According to r²SCAN, ThInPo in I4/mmm, tetragonal has an atomic volume of 31.1 Å³ per atom.
According to r²SCAN, ThRuP in I41md, tetragonal has an atomic volume of 19.8 Å³ per atom.
According to r²SCAN+rVV10, CaAu2 in Imma, orthorhombic has an atomic volume of 21.9 Å³ per atom. When CaAu2 (Imma) is measured, the volume is 21.88 Å³/atom (diffraction).
According to r²SCAN, Sc3PdO in Pm-3m has an atomic volume of 16.4 Å³ per atom.